Calculations on CeRh3 [Pm-3m] with revPBE yield a lattice parameter a of 4.080 Å. Experimentally, it has a = 4.015 Å (polycrystal, powder X-ray diffraction).
With PBEsol, we obtain for dysprosium gallium garnet (Dy3Ga5O12) a lattice parameter a of 12.253 Å. When Dy3Ga5O12 (Ia-3d) is measured, a = 12.306 Å (300 K, diffraction).